DFT results

Q: What does MACE-MPA-0 (machine-learned potential) give for LaNbO4 (Cmc2_1, orthorhombic)?
A: The volume is 14 Å³ per atom.
Measurements on LaNbO4 (C2/c) find a volume of 13.85 Å³/atom (diffraction).

Q: What does DFT (PBEsol) give for NaAuICl (R3m, rhombohedral)?
A: The volume is 34 Å³ per atom.

Task: estimate the r2SCAN meta-GGA result for VRh (Cmmm).
Answer: volume 13 Å³ per atom
Experiment gives VRh (P4/mmm) a volume of 13.58 Å³/atom (diffraction).

Task: estimate the GAM result for HfCo2B2 (I4/mmm, tetragonal).
Answer: volume 10 Å³ per atom

Task: estimate the HISS result for Ta2W3Ru2 (R-3m).
Answer: volume 16 Å³ per atom

Q: What does MS2 give for HfGe (Fm-3m, cubic)?
A: The volume is 19 Å³ per atom.

Task: estimate the HSE12 result for NaOsF6 (R-3m, rhombohedral).
Answer: volume 14 Å³ per atom

Task: estimate the LAK result for Al2AsSb (R3m).
Answer: volume 27 Å³ per atom

Task: estimate the HSE12 result for Ba2PbO4 (Pbam, orthorhombic).
Answer: volume 18 Å³ per atom
Experiment gives Ba2PbO4 (I4/mmm) a volume of 17.53 Å³/atom (diffraction).

Q: What does DFT (PBEsol) give for AgCuSc2Se4 (I-42m)?
A: The volume is 25 Å³ per atom.

Q: What does PET-OMat-S (machine-learned potential) give for purple plague (AuAl2) (under biaxial strain of -0.5% in the (111) plane)?
A: The volume is 18 Å³ per atom.
In experiments on unstrained AuAl2 (Fm-3m), the volume is 18.00 Å³/atom (diffraction).

Q: What does r²SCAN+rVV10 give for MgYPd2 (P4/mmm, tetragonal)?
A: The volume is 18 Å³ per atom.

Q: What does HSE06 hybrid DFT give for HfTi2Ga (Pmmm)?
A: The volume is 18 Å³ per atom.

Q: What does HSE06 hybrid DFT give for Ta4Ti3 (P6/mmm, hexagonal)?
A: The volume is 18 Å³ per atom.

Task: estimate the PET-OMat-S (machine-learned potential) result for Co2As2O7 (C2/m, monoclinic) (external pressure of 15 GPa).
Answer: volume 11 Å³ per atom
In the lab, Co2As2O7 (P-1) at ambient pressure shows a volume of 11.81 Å³/atom (295 K, diffraction).

Q: What does GFN1-xTB (tight binding) give for Ge2Si (P3m1)?
A: The volume is 24 Å³ per atom.

Q: What does r2SCAN meta-GGA give for ScCu2Au2Sn (Imm2, orthorhombic)?
A: The volume is 17 Å³ per atom.

Task: estimate the r²SCAN+rVV10 result for MgYPt2Al2 (P-3m1, trigonal).
Answer: volume 18 Å³ per atom

Task: estimate the PET-OMAD-S (machine-learned potential) result for Zr2RuIn (P4/mmm, tetragonal) (external pressure of 4 GPa).
Answer: volume 19 Å³ per atom

Q: What does r²SCAN+SOC give for In2N (R-3m, rhombohedral)?
A: The volume is 17 Å³ per atom.

Task: estimate the r2SCAN meta-GGA result for MgLa4Al (P4/mmm).
Answer: volume 32 Å³ per atom

Task: estimate the r2SCAN meta-GGA result for TiSiC2 (R3m, rhombohedral).
Answer: volume 12 Å³ per atom

Q: What does MACE-MPA-0 (machine-learned potential) give for Zr2Ta3Ir (R-3m, rhombohedral)?
A: The volume is 19 Å³ per atom.

Q: What does rVV10 give for ZrHf2Se4Te2 (P3m1, trigonal)?
A: The volume is 28 Å³ per atom.